{"compound": "In5GaN6", "space_group": "P3m1", "method": "HSE06", "calculated band gap [eV]": 0.87}
{"compound": "Ti2TaZrN4", "space_group": "I4/mmm, #139", "system": "on the lattice of Ti2TaNbN4", "method": "HSE06", "calculated band gap [eV]": 0.00}
{"compound": "strontium stannate", "space_group": "C2/m, #12", "system": "on the lattice of CaSnO3", "experimental value": "unstrained SrSnO3 (perovskite, Pnma): optical gap 4.06 eV", "method": "PBEsol", "calculated band gap [eV]": 2.36}
{"compound": "HfNb3C2N2", "space_group": "P3m1, #156", "method": "LDA", "calculated band gap [eV]": 0.00}
{"compound": "ZnTeO4", "space_group": "P2/c", "method": "r2SCAN", "remark": "doubtful: two programs disagree under PBEsol", "calculated band gap [eV]": 1.49}
{"compound": "2H-tungsten ditelluride", "experimental value": "WTe2 (1T' monolayer, Pmn21): band gap 0.06 eV (monolayer, film, ARPES)", "method": "rMGGAC", "calculated band gap [eV]": 1.04}
{"compound": "Zr3S5Te", "space_group": "P3m1", "system": "-1.5% uniaxial strain along [11-20]", "method": "BEEF-vdW", "calculated band gap [eV]": 0.00}
{"compound": "Li3Ga", "space_group": "Fm-3m", "system": "-3.6% biaxial strain in the (110) plane", "method": "HSE06", "calculated band gap [eV]": 0.00}
{"compound": "HgPb2Br4", "space_group": "C2/m, #12", "method": "rev-vdW-DF2", "calculated band gap [eV]": 1.53}
{"compound": "NaCuAsO4", "space_group": "I-4, #82", "method": "HSE06", "calculated band gap [eV]": 3.87}
{"compound": "Rb3CuI2", "space_group": "Immm, #71", "system": "+1% biaxial strain in the (001) plane", "method": "DD-RSH-CAM", "calculated band gap [eV]": 3.69}
{"compound": "MgCd3S4", "space_group": "C2/m", "system": "on the lattice of MgCd3Se4", "method": "optB88-vdW", "calculated band gap [eV]": 0.76}
{"compound": "MnHfCl6", "space_group": "R-3, #148", "method": "PBEsol+DMFT", "calculated band gap [eV]": 3.70}
{"compound": "β-CoGa", "system": "+1% uniaxial strain along [001]", "method": "r2SCAN", "calculated band gap [eV]": 0.00}
{"compound": "WAlO4", "space_group": "C2/m, #12", "system": "+1.5% shear strain between [100] and [010]", "method": "PBEsol", "calculated band gap [eV]": 1.07}
{"compound": "ordered Rb0.5Na0.5SnCl3", "space_group": "R3, #146", "system": "on the lattice of KNaSn2Cl6", "method": "HSE06", "calculated band gap [eV]": 3.90}
{"compound": "Sc2Si3", "space_group": "Imm2, #44", "method": "HISS+SOC", "calculated band gap [eV]": 0.00}
{"compound": "LiRbKAs", "space_group": "F-43m, #216", "method": "HSE06", "calculated band gap [eV]": 0.33}
{"compound": "MgNbRuNi", "space_group": "F-43m, #216", "method": "HSE06", "calculated band gap [eV]": 0.00}
{"compound": "Sn2Sb2Te2Se3", "space_group": "Cm, #8", "method": "PBEsol+D3(BJ)", "calculated band gap [eV]": 0.00}
{"compound": "lead hafnate", "space_group": "R3m, #160", "experimental value": "PbHfO3 (perovskite, Pbam): band gap 3.4 eV (optical measurement)", "method": "WC", "calculated band gap [eV]": 2.89}
{"compound": "ScZr3Ge2", "space_group": "P-4m2, #115", "method": "HSE06", "calculated band gap [eV]": 0.00}
{"compound": "GaAl2BP4", "space_group": "R3m", "system": "+2.4% biaxial strain in the (0001) plane, other dimensions held", "method": "HSE06", "calculated band gap [eV]": 1.58}
{"compound": "dinickel silicide", "space_group": "P-62m, #189", "experimental value": "Ni2Si (Pnma): band gap 0 eV (metallic, no gap)", "method": "HSE06", "calculated band gap [eV]": 0.00}